Simulation summary

Crystal  Space group  Case  Theory  Remark  E$_{vac}$ − E$_{CBM}$ [eV]  expt.
BaAg2TiS4  I222  (010) surface, 7.0 Å film  rev-vdW-DF2  -  4.6  -
InSbTeSe$_2$  -  atomically thin sheet  vdW-DF-cx  doubtful  5.1  -
CdO  F-43m  (110) surface, 5.4 Å film  GGA-PBE  -  4.7  -
Sr$_2$ZrSnO$_6$  #87  (100) slab, 11.6 Å thick  GGA-PBE  -  3.2  -
ordered Sn$_{0.5}$Ge$_{0.5}$Se$_2$  -  atomically thin sheet  GGA-PBE  -  5.5  -
silicon  -  (001) slab, H-capped slab of thickness 8.2 Å  AM05  -  3.7  -
ordered Ge$_{0.5}$Si$_{0.5}$O$_2$  #65  (010) slab, 12.3 Å thick  PBE+D3(BJ)  -  5.5  -
Mg$_2$ZnO$_3$  -  (001)-oriented film, ~9 Å slab cut parallel to {110} of the cubic parent structure, with Ca occupying the outermost Mg sites  GGA-PBE  -  1.5  -
KNaH2  -  (110) film, about 10 Å thick ({100} on the underlying cubic axes), with Ag for the outermost K  DFT-LDA  -  3.4  -
GaAl$_2$N$_2$As  #4  (100) slab, 15.5 Å thick  PBE+D3(BJ)  -  3.7  -
In4GaAs4Sb  R3m  (11-20) surface, 8.6 Å film  GGA-PBEsol  -  4.0  -
epsilon-indium monoselenide  -  atomically thin sheet, 2L  DFT-LDA  -  5.0  InSe (layered, R3m): electron affinity 4.45 eV (few layers)
rutile-type ZrO2  P42/mnm  (100) surface, 4.9 Å film  HSE06@PBE  -  2.8  ZrO2 (phase not stated): electron affinity 2.07 eV
Cd$_2$MnS$_3$  #44  (010) slab, 18.1 Å thick  GGA-PBEsol  -  4.5  -
KO$_3$Cl  -  (010)-oriented film, ≈8 Å thick, O → S substitution at the outermost O sites  HSE06@PBE  -  2.3  -
ordered Sc$_{0.8}$Al$_{0.2}$N  #139  (110) slab, 6.7 Å thick  GGA-PBE  -  3.0  -
PbSnSe$_2$  -  atomically thin sheet  GGA-PBEsol  doubtful  3.1  -
MoSeTe  P3m1  sheet, 1 layer  rev-vdW-DF2  doubtful  4.4  -
InGaAlSb$_3$  #156  (11$\bar{2}$0) slab, 8.9 Å thick  revTPSS  -  4.0  -
hafnium oxide  #29  (100) slab, 5.2 Å thick  optB86b-vdW  -  3.5  HfO2 (phase not stated): electron affinity 2.5 eV
Pt$_3$Se$_4$S$_2$  -  atomically thin sheet  HSE06 hybrid DFT  -  4.3  -
YSc$_2$N$_3$  #12  (010) slab, 14.8 Å thick  PBE0  -  1.8  -
β-Ge3N4  P63/m  (0001) surface, 6.2 Å film  GGA-PBE  -  5.2  -
ordered Sn$_{0.5}$Ge$_{0.5}$S  -  atomically thin sheet  rSCAN  doubtful: it relaxed to a cell whose proportions differ from the given one's by over 8%  3.2  -
ordered Sn$_{0.25}$Si$_{0.75}$  #156  (11$\bar{2}$0) slab, H-capped slab of thickness 8.0 Å  DFT-LDA  -  3.3  -
SrCa$_2$F$_6$  #139  (100) slab, 3.9 Å thick  GGA-PBEsol  -  1.2  -
AlIn$_5$As$_6$  #8  (010) slab, 19.2 Å thick  GGA-PBEsol  -  4.4  -
K2PtCl6-type rubidium hexachlorotitanate  -  (111) slab, 17.1 Å thick  GGA-PBEsol  -  4.5  -
rutile (titanium dioxide)  -  (100) slab, 4.6 Å thick  GGA-PBEsol  -  4.7  TiO2 (rutile, P42/mnm): electron affinity 4 eV (single crystal, vacuum-reduced n-type, derived using Au work function 4.9 eV, Au Schottky barrier height)
cubic boron phosphide  -  (110) slab, 14.4 Å thick  WC  -  5.0  -
diamond-cubic Ge  Fd-3m  (110) surface, 4.1 Å film, hydrogen-capped  AM05  -  3.0  -
In$_3$P$_2$As  #119  (100) slab, 8.5 Å thick  PBE+D3(BJ)  -  4.1  -